Calculations on the Ge$_\text{As}$ defect (next to 1 Al and 3 Ga) in CuPt-ordered Ga$_{0.5}$Al$_{0.5}$As (1 in 14) with r2SCAN (remark: doubtful: it includes the strain energy of another functional's geometry) yield a substitution energy of 1.75 eV.
With PET-OMAD-S+D3(BJ) (machine-learned potential), we obtain for SbBr3 (R-3) a volume of 30.7 Å³ per atom. Experiment gives SbBr3 (P212121) a volume of 34.39 Å³/atom (diffraction).
Calculations on the (001) surface of rutile SnO2 (P42/mnm) (4.8 Å film) with MACE-MPA-0 (machine-learned potential) yield a surface energy of 1.97 J/m².
With PBE, we obtain for 2H-gallium antimonide a volume of 30.0 Å³ per atom.
Calculations on the (110) surface of LiZn (Pm-3m) (4.3 Å film) with PBEsol yield a work function of 3.00 eV.
With PET-OMat-S (machine-learned potential), we obtain for the (110) face of CoFe$_3$Ni$_2$ (Pmmm) (6.2 Å film) a surface energy of 2.15 J/m².
Calculations on the (11-20) face of RhTi (P-6m2) (10.0 Å film) with PBEsol yield a mean distance to the nearest neighbour of 2.586 Å, a distance between the film's outermost nuclei of 8.613 Å and a shortest distance between two atoms of 2.537 Å.
Calculations on a neutral O interstitial in TaNbCo6 (P-6m2) (24-atom cell) with PBEsol yield a density of states within about 0.4 eV of the Fermi level of 1.024 states/eV per atom.